Within OFR2, NiPt2Fe3 (space group No. 156) (remark: doubtful: it includes the strain energy of another functional's geometry) is found to have a heat of formation of 0.01 eV per atom.

Within r²SCAN-L, InSc2CSn (space group P4/mmm) is found to have a DOS within ~0.2 eV of EF of 0.384 states/eV per atom.

In the lab, unstrained HgS (F-43m) shows a volume of 25.05 Å³/atom (diffraction). Within MS1, β-HgS (-0.75% equibiaxial strain in (001)) is found to have a volume per atom of 26.1 Å^3/atom.

Within DFT (r2SCAN), L12 Pd3Ti (remark: without LO-TO splitting) is found to have a highest Γ-point phonon frequency of 214 cm⁻¹.

Within DFT (PBEsol), chalcopyrite MgGeP2 ((001) in-plane biaxial strain of +3%, no out-of-plane cell relaxation) is found to have a direction-averaged hole mass mh (harmonic mean) of 0.244 mₑ, a median ħω of optical transitions of 3.860 eV, a strain energy per atom of 17.79 meV atom⁻¹ and a mean in-plane stress σ∥ (positive = tensile) of 4.153 GPa.

A15 Nb3Si (space group Pm-3n) was studied in DFT-LDA, where its DOS within ~0.2 eV of EF equals 1.369 states/eV per atom.

Within DFT (PBEsol), Ru3AlCo3 (space group R3m) (-3.6% uniaxial strain along [0001]) (remark: not the ground state) is found to have a DOS within ~0.2 eV of EF of 1.253 states/eV per atom, a spin polarization ratio near the Fermi energy of -16.56 %, a highest spin moment of any atom of 1.523 μ_B, a strain energy per atom of 22.65 meV atom⁻¹ and a σ (uniaxial, tension positive) of -16.31 GPa.

Al2Ga4P3As3 (space group No. 6) (under uniaxial strain of +3.6% in the [100] direction) was studied in DFT (r2SCAN), where its maximum first-shell bond length around arsenic equals 2.491 angstrom and its mean transverse strain ε_trans equals -0.773 %.

Measurements on Kr (fcc, Fm-3m) at ambient pressure find a = 5.81 Å and a density of 3.07 g/cm³. Within HSE06+D3, Kr (space group No. 225) (under 2 GPa) is found to have a unit-cell parameter a of 5.339 angstrom, a crystal density of 3.658 g/cc, a mean nearest-neighbor separation of 3.775 angstrom, a d_min(Kr–first shell) of 3.775 angstrom, a maximum first-shell bond length around krypton of 3.775 angstrom and a relative change in volume ΔV/V0 of -30.31 %.

Au2SiSe3 (space group No. 9) was studied in DFT (r2SCAN) (remark: without LO-TO splitting), where its highest Γ-point phonon frequency equals 451 cm⁻¹.

Within DFT (PBEsol), SnAgPd2 (space group No. 123) is found to have a stiffness matrix element C33 of 174.7 GPa, a stiffness matrix element C44 of 39.76 GPa, a Poisson's ratio (Voigt–Reuss–Hill average) of 0.392, a longitudinal sound velocity vl (polycrystalline) of 4.154 km/s, a S-wave velocity of the polycrystalline material of 1.754 km/s and a Debye temperature from elastic wave velocities of 232.3 K.

Within DFT (r2SCAN), NiYO2 (space group No. 123) (lattice parameters set to LaNiO2 values) is found to have a DOS within ~0.2 eV of EF of 0.133 states/eV per atom and a spin polarization ratio near the Fermi energy of 52.43 %.